Task: estimate the RS-DDH result for scandium indium aluminum nitride (ScIn<sub>2</sub>AlN<sub>4</sub>) (Cmmm) (at 3 GPa).
Answer: theoretical direct band gap 2.101 eV

Task: estimate the M05-2X result for Ga<sub>2</sub>CaSiN<sub>4</sub> (I-42m).
Answer: theoretical direct band gap 6.700 eV

Q: What does SG4 give for bromellite (BeO) (uniaxially strained by +1% along [1-100]) (remark: without LO-TO splitting)?
A: The ω<sub>max</sub>(Γ) is 865 1/cm.
Measurements on unstrained BeO (bromellite, P63mc) find a highest zone-centre phonon of 1097 cm⁻¹ (Raman).

Task: estimate the r2SCAN result for Ga<sub>4</sub>In<sub>2</sub>P<sub>3</sub>As<sub>3</sub> (P3m1).
Answer: ΔE<sub>f</sub> -0.42 eV/atom

Q: What does PET-MAD-S 1.6+D3(BJ) (machine-learned potential) give for Cd<sub>2</sub>SeS (P3m1) (SL with (m, n) = (4, 4)) (remark: doubtful: the k-mesh, or the interpolation on it, may be too coarse)?
A: The orientation-averaged phonon thermal conductivity at room temperature is 4.694 W/(m·K), the lattice thermal conductivity κ<sub>L</sub> along c at room temperature is 3.920 W/(m·K) and the directionally averaged lattice thermal conductivity at room temperature without isotope scattering is 4.815 W/(m·K).

Task: estimate the r2SCAN result for PtS (P42/mmc) (-0.5% uniaxial strain along [100]) (remark: without LO-TO splitting).
Answer: ω<sub>max</sub>(Γ) 474 1/cm

Q: What does r2SCAN+D4 give for Au<sub>3</sub>Cu intermetallic (I4/mmm) ((100) plane strained biaxially by +2.4%)?
A: The cell volume per atom is 16.0 Å³ per atom.
As measured, unstrained Au3Cu (Pm-3m) has a volume of 17.07 Å³/atom (diffraction).

Task: estimate the PBEsol result for Fe2Ni4MgHgN2 (I4/mmm).
Answer: energy of mixing ΔE<sub>mix</sub> (reference states: FeNi<sub>2</sub>HgN and FeNi<sub>2</sub>MgN, both in space group P4/mmm) 8.585 meV atom⁻¹, VRH Poisson's ratio 0.313, isotropic aggregate V<sub>P</sub> 5.758 km/s, transverse elastic wave velocity in the polycrystal 3.002 km/s and θ<sub>D</sub> from elastic constants 449.5 K

Task: estimate the PBEsol result for ZrAuIn (P63mc).
Answer: lowest optical phonon frequency at Γ (imaginary shown as negative) 67.54 1/cm

Task: estimate the PBEsol+SOC result for BaNi4O8 (R-3m).
Answer: theoretical band gap E<sub>g</sub> 0.00 eV

Task: estimate the HSE06 result for BeCdGe2Bi4 (I-4).
Answer: theoretical band gap E<sub>g</sub> 0.00 eV

Q: What does PBEsol give for Ga<sub>5</sub>P<sub>2</sub>As<sub>3</sub> (I-4m2)?
A: The ΔE<sub>f</sub> is -0.34 eV/atom.